First-principles data

Within r2SCAN, InI (Cmcm) is found to have a static relative permittivity of 49.8. When it is measured, the static permittivity is 26 (orthorhombic, 298 K).
Within mBJ, stannite-type copper cobalt tin sulfide (geometry optimized with r2SCAN) is found to have a theoretical bandgap energy of 0.93 eV.
alpha-molybdenum trioxide was studied in B3LYP (remark: it relaxed far from the starting structure), where its average volume per atom equals 15.1 Å³/atom. Measurements on MoO3 (Pnma) find a volume of 12.68 Å³/atom (293 K, diffraction).
Within PBE, Ce3Ga3Ge2O10S3 (P-62c) is found to have a lattice constant a of 10.218 Å and a c-axis lattice parameter of 7.457 Å.
Within PBE0, tetragonal TlS (I4/mcm) (on the r2SCAN+rVV10 structure) is found to have a theoretical smallest direct band-gap energy Eg,dir of 2.11 eV. In the lab, TlS (TlS II, α-NaFeO2 type, R-3m) shows an optical gap of 1.0 eV (298 K, metastable high-pressure phase, measured at ambient pressure; approximate, ±0.1 eV, optical absorption).
Within r2SCANh, gamma-germanium nitride (Fd3̄m) is found to have a G_iso of 189 GPa, an effective isotropic Young modulus Y of 458 GPa, a ν_iso of 0.208, a c11 of 425 GPa, a c12 of 179 GPa and a c13 of 179 GPa. As measured, Ge3N4 (Fd-3m) has a shear modulus of 141 GPa (γ, spinel, nanoindentation).
lithium iron phosphate (Pnma) was studied in RPBE (remark: of the electrons alone, at long wavelengths), where its refractive index equals 1.89 and its birefringence magnitude equals 0.0930. As measured, it has a refractive index of 1.695 (triphylite, at 589 nm, middle principal value) and a size of the birefringence of 0.008 (triphylite).
K₃SmGa₃B₁₂S₁₂I (P6₃22) was studied in PBE0 (remark: 4f levels left out), where its theoretical bandgap energy equals 4.15 eV. Experiment gives it an optical gap of 2.35 eV (diffuse reflectance).
Within rVV10, RbPb₂Br₅ (I4/mcm) is found to have a lattice constant a of 8.527 Å and a c-axis lattice parameter of 14.324 Å. In the lab, RbPb2Br5 (I4/mcm) shows a = 8.445, c = 14.593 Å (tetragonal (NH4)Pb2Br5 type, 300 K, synchrotron X-ray powder diffraction).
Within HSEsol, Y2Fe14B (P42/mnm) is found to have an average volume per atom of 13.6 Å³/atom. When it is measured, the volume is 13.54 Å³/atom (diffraction).
rock-salt barium oxide was studied in HSE06 (remark: without LO-TO splitting), where its highest Γ-point phonon frequency equals 96 1/cm. Experimentally, BaO (Fm-3m) has a highest zone-centre phonon of 146 cm⁻¹ (infrared TO mode).
Within PBE0, Li2ZnGe (F-43m) is found to have a lattice constant a of 6.115 Å. In experiments on it, a = 6.123 Å (cubic, single crystal, 298 K, single-crystal X-ray diffraction).
Within rVV10, VMoO5 (P4/n) is found to have a lattice constant a of 6.644 Å and a c-axis lattice parameter of 4.282 Å. In the lab, it shows a = 6.608 Å.
dwornikite (NiSO₄·H₂O) was studied in r2SCANh, where its G_iso equals 34.7 GPa, its effective isotropic Young modulus Y equals 89.2 GPa, its ν_iso equals 0.286, its c11 equals 168 GPa, its c12 equals 72.4 GPa and its c13 equals 40.7 GPa.
Within HSEsol, BaHgSe₂ (Pmc2₁) is found to have a theoretical bandgap energy of 1.55 eV. Measurements on it find a band gap of 1.56 eV (optical diffuse reflectance spectroscopy).
Within r2SCANh, K₂CuNbS₄ (Fddd) (r2SCAN+rVV10 optimized structure) is found to have a theoretical smallest direct band-gap energy Eg,dir of 3.09 eV.
baryte (barium sulfate) was studied in PBE, where its G_iso equals 10.4 GPa, its effective isotropic Young modulus Y equals 29.3 GPa, its ν_iso equals 0.402, its c11 equals 82.1 GPa, its c12 equals 40.6 GPa and its c13 equals 33.8 GPa. When it is measured, the shear modulus is 23.8 GPa (barite), the Young's modulus is 57.8 GPa (barite, polycrystal, natural massive barite) and the Poisson's ratio is 0.32 (barite, isotropic polycrystalline average).
Within LDA, Ni₃₁Si₁₂ (P321) is found to have an average volume per atom of 10.3 Å³/atom. Measurements on it find a volume of 11.01 Å³/atom (diffraction).
silver iodate (Pca2₁) was studied in revPBE, where its ΔEf equals -0.14 eV/atom. In the lab, it shows a formation enthalpy of -42.02 kcal/mol (298 K).
Within BEEF-vdW, PrAlO3 (R-3c) is found to have a c33 of 388 GPa, a c44 of 114 GPa and a c66 of 116 GPa.
Within B3LYP, BaSm2Ti4O12 (Pm) (remark: 4f levels left out) is found to have a theoretical bandgap energy of 4.12 eV.
Within LDA, rock-salt sodium fluoride (Fm3̄m) is found to have a bulk modulus of 61 GPa. Experimentally, it has a bulk modulus of 46.5 GPa (rocksalt, 293 K).
NbRh3 (Pm-3m) was studied in OFR2, where its ΔEf equals -0.55 eV/atom.
hexagonal close-packed rhenium was studied in vdW-DF3-opt2, where its lattice constant a equals 2.764 Å and its c-axis lattice parameter equals 4.459 Å. In the lab, Re (P63/mmc) shows a = 2.76, c = 4.45 Å (hcp (A3), 298 K).
C14 TaMn₂ was studied in BLYP (remark: in its own antiferromagnetic order), where its net spin moment equals 0.00 μ_B/atom.
Within revPBE+D3, B1 lead selenide is found to have a lattice constant a of 6.110 Å. In experiments on it, a = 6.126 Å (NaCl type).
CeWO₄Cl (Pc) was studied in r2SCAN+rVV10, where its theoretical bandgap energy equals 0.70 eV.
Within r2SCAN-L, zinc-blende ZnS is found to have a ΔEf of -0.94 eV/atom. When it is measured, the formation enthalpy is -205.98 kJ/mol (298 K, more stable of two crystalline forms).
Within HSE06, chalcopyrite copper gallium sulfide (I4̄2d) (geometry optimized with r2SCAN) (remark: on the structure from r²SCAN) is found to have a high-frequency dielectric constant of 6.47. In experiments on it, the electronic permittivity is 6.15 (chalcopyrite).
monoclinic tungsten dioxide (P2₁/c) was studied in LDA, where its net spin moment equals 0.00 μ_B/atom.
rhombohedral potassium iodate was studied in r2SCANh (remark: of the electrons alone, at long wavelengths), where its refractive index equals 1.79 and its birefringence magnitude equals 0.131. In experiments on KIO3 (triclinic, P1), the refractive index is 1.828 (single crystal, at 500 nm, middle principal value).
W (Im-3m) was studied in B3LYP, where its lattice constant a equals 3.196 Å. Measurements on W (Im-3m) find a = 3.16 Å (bcc, 298 K).